{"formula": "XA-type Fe2CoSi", "xc": "DFT (r2SCAN)", "a-axis length [Å]": 5.566, "experimental value": "a = 5.64 Å (polycrystal, 295 K, powder X-ray diffraction)"}
{"formula": "lithium nitrate", "sg": "R-3c", "xc": "r2SCAN+D4", "E_form [eV atom⁻¹]": -1.07, "experimental value": "formation enthalpy -482.2 kJ/mol (298 K)"}
{"formula": "BGO (BGO)", "xc": "HSEsol", "static k value": 14.4, "experimental value": "static permittivity 16 (cubic, single crystal, unclamped)"}
{"formula": "xenotime yttrium orthophosphate", "sg": "I4_1/amd", "xc": "r2SCANh", "calculated Eg^dir [eV]": 7.78, "experimental value": "band gap 8.1 eV"}